| compound | symmetry | case | functional | result | measured |
|---|---|---|---|---|---|
| Mg2 N3 Nb1 | Immm | - | DFT (r2SCAN) | formation enthalpy -1.20 eV atom⁻¹ | - |
| Li2 S3 Sn1 | Imm2 | - | r2SCAN+rVV10 | average volume per atom 21.7 Å³ per atom | Li2 S3 Sn1 (C2/c): volume 18.06 Å³/atom (296 K, diffraction) |
| Ba1 Cu1 | R-3m | - | DFT (r2SCAN) | density ρ 4.65 g/cm³; cohesive energy (E_coh) 3.01 eV atom⁻¹; DOS at EF 0.53 per eV per atom | - |
| Cs2 Ni3 Se4 | Fmmm | - | DFT-PBE | net magnetization 0.00 μB per atom | - |
| marcasite-type osmium diphosphide | - | - | DFT (r2SCAN) | net magnetization 0.00 μB per atom | - |
| Au/H/1-layer Si/GaP(110) | - | - | Our DFT code (PBE) | electron barrier height 1.62 eV; log10 of the density of states at midgap 13.28 per eV and cm²; work of separation 0.148 J/m²; Fermi-level pinning factor S 0.20 | - |
| Rh2S3 | R-3c | - | DFT (r2SCAN) | formation enthalpy -0.63 eV atom⁻¹ | Rh2S3 (Pbcn): formation enthalpy -262.8 kJ/mol (298 K) |
| In2O3: In2O3 with 1 F and 2 H added, structure ae82ee | - | - | Our DFT code (PBEsol) | energy change from the start -0.03 eV | - |
| Ac1 Al6 Ba1 | Pmm2 | - | DFT (r2SCAN) | formation enthalpy -0.34 eV atom⁻¹ | - |
| Ag2 Br6 Hf1 | R-3 | - | r2SCAN+D4 | average volume per atom 28.9 Å³ per atom | - |
| KAs4O6Br | P6/mmm | - | vdW-DF3-opt2 | formation enthalpy -1.41 eV atom⁻¹ | - |
| Y2Ru | I4/mcm | - | DFT-PBE | density ρ 6.29 g/cm³; energy relative to competing phases 18 meV atom⁻¹; cohesive energy (E_coh) 5.35 eV atom⁻¹; DOS at EF 0.72 per eV per atom | - |
| Ba1 Be6 Ni12 (13-41) | R-3m | non-spin-polarized | DFT (r2SCAN) | specific surface energy 2.00 J/m² | - |
| Cl7 Cs3 Sn1 Sr1 | I4mm | - | hybrid DFT (HSE06) | calculated band-gap energy 2.19 eV | - |
| As2 Hg1 O6 (10-11) | P-31m | - | r2SCAN+rVV10 | specific surface energy 0.98 J/m² | - |
| orthorhombic silver indium sulfide | - | - | DFT (r2SCAN) | net magnetization 0.00 μB per atom | - |
| C1 O2 W2 | P63/mmc | - | DFT (r2SCAN) | formation enthalpy -1.30 eV atom⁻¹ | - |
| Rh4GeSb2P | Pm | - | DFT (r2SCAN) | average volume per atom 16.8 Å³ per atom | - |
| PuNi2Si2 | I4/mmm | - | DFT (r2SCAN) | average volume per atom 15.0 Å³ per atom | - |
| Co2 Li1 Si2 | I4/mmm | - | DFT (r2SCAN) | formation enthalpy -0.27 eV atom⁻¹ | - |
| (001) surface of silicon after addition of 3 Ge (structure no. 434241) | - | - | Our DFT code (PBEsol) | energy change from the start -0.74 eV | - |
| Au2 Ti1 | I4/mmm | - | DFT-PBE | net magnetization 0.00 μB per atom | - |
| ZrTa2B6 | P6/mmm | - | DFT (r2SCAN) | average volume per atom 9.4 Å³ per atom | - |
| CH3\|Ge2\|Br at +1.2% strain with 6×10¹² holes per cm² | - | - | Quantum ESPRESSO (PBE, charged gate) | bandgap Stark shift -20 meV | - |
| ordered Rb0.25K0.75S | C2 | H interstitial defect | r2SCAN+rVV10, against HSE06's band edges | donor depth below Ec 2.08 eV; Hi acceptor level above the VBM 1.19 eV; depth of the defect's deepest level from the nearer band edge 1.19 eV | - |
| protactinium monocarbide (PaC) | Pmmm | - | r2SCAN+rVV10 | net magnetization 0.00 μB per atom | - |
| Br2 Ca1 O2 Pb2 | C2/m | - | an optimally tuned hybrid (PBE-based, with a spin-orbit correction) | calculated direct–fundamental bandgap difference (optimally tuned hybrid functional) 0.09 eV | - |
| AcNi2Th2N5 | Immm | - | DFT-PBEsol | density ρ 10.55 g/cm³; DOS at EF 0.35 per eV per atom | - |
| As1 Pd1 Se1 | P213 | - | DFT (r2SCAN) | average volume per atom 19.3 Å³ per atom | volume 18.87 Å³/atom (diffraction) |
| GaAs with dopant densities of 10^16.8 cm⁻³ for Be and 10^19.5 cm⁻³ for Se after growth at 900 °C with anion share 1 | - | - | VASP (PBEsol) | log10 hole carrier concentration (cm-3) 3.879; log₁₀ of the charge carried by compensating defects in e per cm³ 19.5; supersaturation in energy terms 0.0818 eV | - |
| Pt3Sn on Ru(0001) at 170 °C and 200 Pa | - | - | RPBE | energy change of the most favourable swap with the second atomic layer 1.20 eV; E_act for OH + H 0.41 eV | - |
| Ir2AlB2 | I4/mmm | - | DFT-PBE | net magnetization 0.00 μB per atom | - |